Task: estimate the DFT (PBE) result for MgCdZnTe3 (P3m1).
Answer: V/N 33 Å³ per atom

Q: What does DFT (r2SCAN) give for ordered GaP0.5As0.5 (P3m1)?
A: The V/N is 21 Å³ per atom.

Task: estimate the hybrid DFT (HSE06) result for ordered Cd0.5Hg0.5Te (Pmn21).
Answer: calculated Eg^dir 0.382 eV

Task: estimate the DFT (r2SCAN) result for Ga6AsSb5 (Cm) (-1% biaxial strain in the (001) plane).
Answer: V/N 27 Å³ per atom

Q: What does DFT (PBEsol) give for a sheet of ordered GeS0.5Se0.5 (+4% uniaxial strain along a shortest lattice vector, other dimensions held)?
A: The E(ε) − E(0) is 9.596 meV atom⁻¹ and the σ2D (uniaxial, tensile positive) is 2.050 N/m.

Task: estimate the DFT-LDA result for TiO2 (P42/nmc) (on the lattice of HfO2).
Answer: lowest zone-center optical phonon frequency (negative if imaginary) -125.4 cm⁻¹, orientationally averaged electronic relative permittivity εr,∞ 8.750 and orientationally averaged refractive index in the long-wavelength limit 2.958
When unstrained TiO2 (phase not stated) is measured, the refractive index is 2.5 (powder). When unstrained TiO2 (rutile, P42/mnm) is measured, the electronic permittivity is 7.

Q: What does DFT (PBE) give for ordered Sn0.5Ge0.5C7 (P-4m2) (+1% biaxial strain in the (001) plane)?
A: The lattice parameter a is 5.633 Å, the length of lattice vector c is 3.929 Å, the calculated density is 4.788 g/cc, the avg. NN distance rNN is 1.679 Å, the minimum distance from Sn to its nearest neighbors is 1.955 Å and the longest Sn–neighbour distance in the first coordination sphere is 1.955 Å.

Q: What does PBE+D3(BJ) give for BeBrCl (Ima2) (-1% uniaxial strain along [001])?
A: The V/N is 24 Å³ per atom.

Task: estimate the DFT (r2SCAN) result for SnGeSi (P3m1).
Answer: DOS within ~0.2 eV of EF 0.021 states/eV per atom

Task: estimate the DFT (PBE) result for W3Ge2Si4 (Cm) (at 4 GPa).
Answer: V/N 14 Å³ per atom

Q: What does DFT (PBE) give for zinc-blende GaN (F-43m)?
A: The ν_VRH is 0.253, the Vickers hardness (empirical model) is 15.28 GPa, the polycrystalline longitudinal sound velocity is 7.205 km/s, the polycrystalline transverse sound velocity is 4.143 km/s and the Debye characteristic temperature from elastic data is 601.8 K.
Measurements on GaN (F-43m) find a Knoop hardness of 1830 kgf/mm², or 17.95 GPa (zincblende). Measurements on GaN (P63mc) find a Poisson's ratio of 0.255 (isotropic average of measured elastic constants), a longitudinal speed of sound of 7.799 km/s (single crystal, average of measured single-crystal elastic constants), a transverse speed of sound of 4.44 km/s (from the single-crystal elastic constants) and a Debye temperature of 600 K (298 K).

Task: estimate the DFT (PBE) result for Nb2S5 (C2).
Answer: me* 2.12 m₀